{"formula": "Mg3CdSe4", "sg": "P-43m", "xc": "G0W0 with spin-orbit coupling", "computed band-gap energy [eV]": 3.62}
{"formula": "Mg2Pd3Sb4", "sg": "I4/mmm", "xc": "r²SCAN", "computed band-gap energy [eV]": 0.00}
{"formula": "β-O2Pt", "sg": "Pnnm", "xc": "r2SCANh", "computed band-gap energy [eV]": 1.63, "lab value": "O2Pt (P-3m1): band gap = 1.8 eV (nanostructure, quoted from Jin et al.)"}
{"formula": "B3 MgO", "xc": "HSE", "computed band-gap energy [eV]": 5.27, "lab value": "MgO (Fm-3m): band gap = 7.6 eV"}
{"formula": "C3Cr2Ta2", "sg": "R-3m", "xc": "r²SCAN", "computed band-gap energy [eV]": 0.00}
{"formula": "K2Te2Zn", "sg": "Ibam", "xc": "HSE", "computed band-gap energy [eV]": 2.92, "lab value": "band gap = 3.0 eV (powder, optical)"}
{"formula": "ClNdNi", "sg": "P-3m1", "xc": "HSE", "remark": "4f levels left out", "computed band-gap energy [eV]": 0.50}
{"formula": "β-F4Hf", "xc": "r²SCAN", "computed band-gap energy [eV]": 6.15}
{"formula": "α-LiFeO2-type InLiO2", "xc": "r²SCAN", "computed band-gap energy [eV]": 2.55, "lab value": "optical gap = 4.0 eV (from a Tauc plot, at an unstated temperature, by diffuse reflectance, on a powder)"}
{"formula": "CdMnGa4S8", "sg": "P-4", "xc": "HSE", "computed band-gap energy [eV]": 3.42}
{"formula": "Zr2Co", "sg": "I4/mcm", "xc": "r²SCAN", "computed band-gap energy [eV]": 0.00, "lab value": "band gap = 0 eV (a metal, no gap)"}
{"formula": "Be2CdSe3", "sg": "Fdd2", "xc": "r2SCAN+rVV10", "computed band-gap energy [eV]": 2.92}
{"formula": "InO5V2", "sg": "Cmcm", "xc": "r²SCAN", "computed band-gap energy [eV]": 0.00}
{"formula": "Ba4O10Ti3", "sg": "I4/mmm", "xc": "G0W0 with spin-orbit coupling", "computed band-gap energy [eV]": 3.42}
{"formula": "GeO6Ti2", "sg": "Ibam", "xc": "HSE", "computed band-gap energy [eV]": 5.67}
{"formula": "monoclinic MoO4Zn", "xc": "HSE", "computed band-gap energy [eV]": 3.53, "lab value": "band gap = 3.22 eV (wolframite)"}